DFT results

HSE06 predicts that Ga₄Al₃SbAs₆ in R3m ([112̄0], [0001] shear strain component = +0.75%) has a computed smallest direct gap of 0.754 eV, an energy relative to the unstrained cell of 0.161 meV/atom and a shear stress of 0.290 GPa.

r2SCAN predicts that Pb₂ZnSSe₂ in Cmc2₁ has an energy of formation of -0.68 eV/atom.

HSE06 gives lead monosulfide in R3m a volume of 32.1 Å³/atom. Measurements on PbS (Fm-3m) find a volume of 25.86 Å³/atom (120 K, diffraction).

MACE-MPA-0 (machine-learned potential) gives Co₄Ga in I4/m (-3.6% (001) biaxial strain) a volume of 11.1 Å³/atom.